| Formula | Space group | Theory | Result | experiment |
|---|---|---|---|---|
| In2 O6 Sn1 Zn1 | #146 | HSE | theoretical VBM–CBM gap 3.0 eV | - |
| Ba4 Sb1 Sn1(101) slab | #107 | r²SCAN | surface energy σ 0.4 J/m2 | - |
| Ni3 Sc2 | #139 | r2SCAN, from the Fermi surface | mean free-carrier plasma frequency ωpl 3.90 eV | - |
| titanyl fluoride | #123 | r²SCAN | shear elastic modulus 76 GPa; E 194 GPa | - |
| Ba3 Lu2 Mo1 O9 | #164 | r²SCAN | B0 136 GPa | - |
| ordered Mg₀.₅Cd₀.₅SnAs₂ | #82 | strained cells' stresses (r2SCAN+rVV10) | P-wave modulus (AMSET input) 90 GPa | - |
| Mg3TeSe2 | Cc | r²SCAN | volume 29 Å³/atom | - |
| cobalt ludwigite (Co₃O₂(BO₃)) | - | HSE | site magnetic moment (max.) 2.58 μB; Js 0.43 T; energy gain of the FM state over the most stable alternative spin configuration -15 meV per magnetic atom | ordered moment = 3.8 μB (for Co, the largest of four cobalt sites, at a low temperature, by neutron diffraction) |
| Ga4 La1 O12 Pr3 | #6 | r²SCAN | phononic thermal conductivity κph parallel to the crystallographic a axis at room temperature from the BTE at the r2SCAN level 6.17 W/(m·K); κL along b at room temperature (r2SCAN, phonon BTE) 5.06 W/(m·K); c-axis κ_lat at room temperature from first-principles Boltzmann transport (r²SCAN) 4.71 W/(m·K); cutoff MFP giving half of the total lattice thermal conductivity at room temperature by the BTE with the r2SCAN meta-GGA 44.8 nm; average LTC at room temperature excluding isotope scattering, from r2SCAN Boltzmann transport calculations 5.32 W/(m·K); four-phonon scattering fraction for heat-carrying modes at room temperature from the Boltzmann transport equation with r2SCAN 5.0 % | - |
| Hf2 Te1 | #12 | r2SCAN+rVV10, from the optical spectrum | ħω_p (Drude) 2.19 eV | - |
| ordered Mg₀.₈₇₅Cd₀.₀₆₂₅Zn₀.₀₆₂₅O | #123 | HSE | theoretical VBM–CBM gap 4.6 eV | - |
| Mn1 U1(111) slab | #227 | GGA-PBEsol | surface energy σ 2.7 J/m2 | - |
| B1 Se1 W1 | #166 | r2SCAN+rVV10 | E_f -0.3 eV per atom | - |
| Bi2 O9 Si3 | #176 | HSE | theoretical VBM–CBM gap 5.0 eV | - |
| Hf4GaC3 | P63/mmc | r2SCAN, at 300 K with vibrations | equilibrium volume at room temperature (r2SCAN + phonons) 14.49 Å³/atom | - |
| F5 Sr2(010) slab | #72 | r²SCAN | ionization potential 8.3 eV | - |